Experiment gives unstrained TiO2 (anatase, I41/amd) a smallest direct gap of 3.5 eV.
Q: What does HSE06 give for TiO2 [Pna21] (-1% uniaxial strain along [010])?
A: The computed lowest direct bandgap is 4.956 eV.

Q: What does HSE06 give for O8PtSn3 [Immm]?
A: The computed electronic band gap is 2.23 eV.

Task: estimate the r2SCAN result for CsKAuP [P21/m].
Answer: shortest Au–X distance (X in the first shell) 2.404 Å and distance from gold to the furthest atom in its first coordination sphere 2.404 Å

Q: What does RS-DDH give for CsLuO2 [P63/mmc]?
A: The computed lowest direct bandgap is 5.031 eV.

Q: What does PBEsol give for Pt3Si3Ti2Zr [P3m1]?
A: The frequency of the lowest Γ-point optical mode (negative values denote imaginary frequencies) is 74.44 cm⁻¹, the relative permittivity ε_r (electronic contribution, averaged over directions) is 17.55 and the directionally averaged long-wavelength refractive index is 4.189.

Q: What does r2SCAN give for AlI4Na [I-4]?
A: The computed lowest direct bandgap is 4.514 eV.

As measured, unstrained Ag5Sr (P6/mmm) has a volume of 21.29 Å³/atom (diffraction).
Q: What does CHGNet 0.3.0 (machine-learned potential) give for Ag5Sr [P6/mmm] (-3% biaxial strain in the (11-20) plane)?
A: The V/N is 22.0 Å³ per atom.

Q: What does optB88-vdW give for CaPRh [I41md]?
A: The V/N is 19.3 Å³ per atom.

In the lab, Ni2Si (Pnma) shows a band gap of 0 eV (metallic, no gap).
Task: estimate the LDA+SOC result for Ni2Si [P-62m].
Answer: computed electronic band gap 0.00 eV

Q: What does PBEsol give for C4Ge2Pb3Sn3 [Cm]?
A: The bulk modulus B_0 is 79 GPa.

Task: estimate the PET-OMAD-S (machine-learned potential) result for TaW2B6 [R-3m] (-0.5% uniaxial strain along [11-20]).
Answer: frequency of the lowest Γ-point optical mode (negative values denote imaginary frequencies) 95.42 cm⁻¹

Q: What does HSE06 give for Al3AsSb2 [P3m1]?
A: The computed lowest direct bandgap is 1.076 eV.

Q: What does PBEsol give for Ba3OS4Sn [R3m]?
A: The harmonic mean of the directional hole effective masses is 0.945 mₑ, the Hill shear modulus is 12.35 GPa, the polycrystalline Young's modulus (Hill) is 33.60 GPa, the elastic constant C11 is 70.10 GPa and the elastic constant C12 is 48.98 GPa.

Task: estimate the PBEsol result for Ir3Si2 [P-3m1].
Answer: E_form -0.65 eV/atom

Task: estimate the r2SCAN result for Sr2PdTeO6 [C2/m].
Answer: electron effective mass m* 2.59 mₑ

Q: What does PBEsol give for NaLiSeO4 [I-4] (remark: doubtful)?
A: The harmonic mean of the directional hole effective masses is 8.164 mₑ.